We ran PET-OMat-S (machine-learned potential) on Pb3HgS2Se2 (Cm, monoclinic) and found that its formation enthalpy is -0.37 eV per atom.
When rhombohedral Al4C3 (+4.5% biaxial strain in the (0001) plane, other dimensions held) is calculated with GGA-PBE, the mean nearest-neighbor separation is 2.018 Å, the minimum first-shell coordination distance d_min of Al is 1.942 Å and the maximum first-shell bond length around aluminum is 2.159 Å.
When cobalt ruthenium silicide (Co2Ru3Si10) (I4/mmm, tetragonal) is calculated with GGA-PBEsol, the near-Fermi-level density of states (DOS, window half-width ≈ 0.4 eV) is 0.458 states/eV per atom.
When Sr2Cr3MnO8 (P21) is calculated with PBE+U, the unit-cell parameter a is 5.407 Å, the lattice parameter b is 9.759 Å, the unit cell dimension c is 7.615 Å and the lattice angle β of the conventional cell is 95.00 °.
We ran GGA-PBEsol on Sr2PtO2S2 (I4/mmm, tetragonal) and found that its near-Fermi-level density of states (DOS, window half-width ≈ 0.2 eV) is 0.590 states/eV per atom.
We ran r²SCAN on In2TeS (Ima2, orthorhombic) and found that its unit-cell parameter a is 6.850 Å, its lattice parameter b is 8.381 Å, its unit cell dimension c is 8.318 Å, its crystallographic density Dx is 5.415 g/cc, its mean nearest-neighbor separation is 2.811 Å and its minimum first-shell coordination distance d_min of S is 2.497 Å.
We ran r²SCAN on an atomically thin sheet of BiSbSe3 (+2.4% biaxial strain in its plane) and found that its strain energy is 8.976 meV atom⁻¹ and its mean in-plane stress (σxx + σyy)/2 (negative in compression) is 2.055 N/m.
When VMoGe4 (P21/m) is calculated with optB86b-vdW, the near-Fermi-level density of states (DOS, window half-width ≈ 0.4 eV) is 0.439 states/eV per atom.
When zinc tin oxide (ZnSnO3) (R32, rhombohedral) is calculated with GGA-PBE (remark: doubtful: it includes the strain energy of another functional's geometry), the formation enthalpy is -1.46 eV per atom.
When CuIn2Te4 (I-4) (+2% biaxial strain in the (100) plane) is calculated with GGA-PBEsol, the calculated energy band gap is 0.00 eV.
When chromium vanadium oxide (CrVO3) (R3c, rhombohedral) (+0.5% biaxial strain in the (0001) plane) is calculated with GGA-PBEsol, the lattice strain perpendicular to the (0001) planes is -0.516 %.
We ran rev-vdW-DF2 on BiGe2SbTe5 (P3m1, trigonal) and found that its cell volume per atom is 30.7 A^3/atom.
We ran r2SCAN+SOC on tantalum indium sulfide (TaInS2) (P-6m2, hexagonal) and found that its near-Fermi-level density of states (DOS, window half-width ≈ 0.2 eV) is 0.302 states/eV per atom and its average Fermi velocity is 5.318 10⁵ m/s.
When SiGe (R-3m, rhombohedral) (+3% biaxial strain in the (10-10) plane) is calculated with LAK, the calculated lowest direct bandgap is 0.631 eV.
We ran HSE on Sn3Ge4Si5 (P3m1) (-1.5% biaxial strain in the (0001) plane) and found that its calculated energy band gap is 0.00 eV.
We ran r²SCAN on TaNbCo6 (P4/mmm) and found that its near-Fermi-level density of states (DOS, window half-width ≈ 0.2 eV) is 0.724 states/eV per atom.
We ran HSE03 on RhTa3O8 (P2/m) and found that its calculated energy band gap is 0.00 eV.
When the Mo-Cr compound Mo2Cr (P-3m1, trigonal) is calculated with GGA-PBEsol, the formation enthalpy is 0.43 eV per atom.
When yttrium scandium indium nitride (Y2ScInN4) (I-4m2, tetragonal) is calculated with r2SCAN+D3(BJ) (remark: doubtful), the mean electronic dielectric constant ε∞ is 8.752.
When Ga4PN3 (P-43m, cubic) is calculated with PBEsol+D3, the cell volume per atom is 13.6 A^3/atom.
When InPO4 (Pnma) is calculated with r²SCAN, the cell volume per atom is 12.4 A^3/atom. In the lab, InPO4 (Cmcm) shows a volume of 11.75 Å³/atom (diffraction).
When sodium vanadium oxide (NaV2O5) (Pmmn, orthorhombic) (at 6 GPa) is calculated with GGA-PBEsol, the maximum first-shell bond length around vanadium is 1.981 Å and the relative change in volume ΔV/V0 is -14.60 %.
When lithium scandium fluoride (LiScF4) (R-3m, rhombohedral) (at 2.5 GPa) is calculated with GGA-PBE, the cell volume per atom is 11.0 A^3/atom.
We ran GGA-PBEsol on the Ir-Ni-Ag-Al compound Ir2NiAgAl8 (C222, orthorhombic) and found that its cell volume per atom is 15.5 A^3/atom.
We ran GGA-PBE on SrCaZrTiO6 (P4/n, tetragonal) (+1.2% uniaxial strain along [110]) and found that its strain energy is 1.229 meV atom⁻¹ and its applied uniaxial stress (σ > 0 for tension) is 2.752 GPa.
We ran r²SCAN on the Au-Sn compound AuSn (R-3m, rhombohedral) and found that its near-Fermi-level density of states (DOS, window half-width ≈ 0.2 eV) is 0.414 states/eV per atom, its average Fermi velocity is 14.01 10⁵ m/s and its total-energy difference E − E_P63/mmc is 41.56 meV atom⁻¹.
We ran GFN1-xTB (tight binding) on SnGeSi (P3m1, trigonal) (-1.2% uniaxial strain along [0001]) and found that its cell volume per atom is 26.1 A^3/atom.
We ran GGA-PBE on thortveitite-type Mg2As2O7 (+1.5% biaxial strain in the (010) plane) and found that its min. optical phonon freq. at Γ (imag. as negative) is -98.15 cm⁻¹.
When gadolinium molybdenum carbide (GdMoC2) (Pnma, orthorhombic) is calculated with PBE+U, the cell volume per atom is 13.4 A^3/atom.
We ran PBE+U on GdTbP2O8 (I-4m2, tetragonal) and found that its unit-cell parameter a is 7.026 Å and its unit cell dimension c is 6.111 Å.
We ran GGA-PBE on BiAsCr2O6 (R3, rhombohedral) and found that its formation enthalpy is -1.37 eV per atom.
When W2S3Te (P3m1, trigonal) is calculated with HSE06@PBE, the calculated lowest direct bandgap is 1.625 eV.